First-principles data

Task: estimate the r²SCAN result for tetragonal Nd$_{2}$O$_{2}$Te (No. 139) (remark: without LO-TO splitting).
Answer: highest Γ-point phonon frequency 479 cm^-1

Q: What does r²SCAN give for Ba2InNbO6 (Fm-3m) (remark: without LO-TO splitting)?
A: The highest Γ-point phonon frequency is 797 cm^-1.

Task: estimate the r²SCAN+rVV10 result for Bi2SnSe4 (R-3m) (remark: without LO-TO splitting).
Answer: highest Γ-point phonon frequency 179 cm^-1

Task: estimate the r²SCAN result for monoclinic Pb$_{2}$As$_{3}$O$_{6}$Br (No. 11) (remark: without LO-TO splitting).
Answer: highest Γ-point phonon frequency 782 cm^-1

Task: estimate the r²SCAN result for tetragonal Rb$_{2}$SrV$_{4}$O$_{12}$ (No. 125) (remark: without LO-TO splitting).
Answer: highest Γ-point phonon frequency 1002 cm^-1

Q: What does r²SCAN+rVV10 give for K2PdBr4 (P4/mmm) (remark: without LO-TO splitting)?
A: The highest Γ-point phonon frequency is 250 cm^-1.
In experiments on K2PdBr4 (P4/mmm), the highest zone-centre phonon is 254 cm⁻¹ (powder, far-infrared spectrum).

Task: estimate the r²SCAN+rVV10 result for RbK2TlI4 (P2/m) (remark: without LO-TO splitting).
Answer: highest Γ-point phonon frequency 124 cm^-1

Q: What does r²SCAN give for Ho3SbO3 (C2/m) (remark: without LO-TO splitting)?
A: The highest Γ-point phonon frequency is 558 cm^-1.

Q: What does r²SCAN give for cubic Cu$_{3}$MgScSe$_{4}$ (No. 215) (remark: without LO-TO splitting)?
A: The highest Γ-point phonon frequency is 331 cm^-1.

Task: estimate the r²SCAN+rVV10 result for antiperovskite K$_{3}$OBr (remark: without LO-TO splitting).
Answer: highest Γ-point phonon frequency 270 cm^-1

Q: What does r²SCAN give for hexagonal Li$_{3}$Ta$_{7}$O$_{19}$ (No. 176) (remark: has imaginary modes; without LO-TO splitting)?
A: The highest Γ-point phonon frequency is 999 cm^-1.

Task: estimate the r²SCAN+rVV10 result for CaSn2GeTe4 (P2/m) (remark: has imaginary modes; without LO-TO splitting).
Answer: highest Γ-point phonon frequency 192 cm^-1

Q: What does r²SCAN+rVV10 give for rhombohedral TlDySe$_{2}$ (No. 166) (remark: without LO-TO splitting)?
A: The highest Γ-point phonon frequency is 167 cm^-1.

Task: estimate the r²SCAN result for BaPbSi2O6 (Cmcm) (remark: without LO-TO splitting).
Answer: highest Γ-point phonon frequency 1116 cm^-1

Q: What does r²SCAN give for tetragonal NdOBr (No. 129) (remark: without LO-TO splitting)?
A: The highest Γ-point phonon frequency is 498 cm^-1.

Task: estimate the r²SCAN result for C40 CrSi2 (P6222) (remark: without LO-TO splitting).
Answer: highest Γ-point phonon frequency 492 cm^-1
As measured, it has a highest zone-centre phonon of 456 cm⁻¹ (single crystal, 295 K, circularly polarised Raman).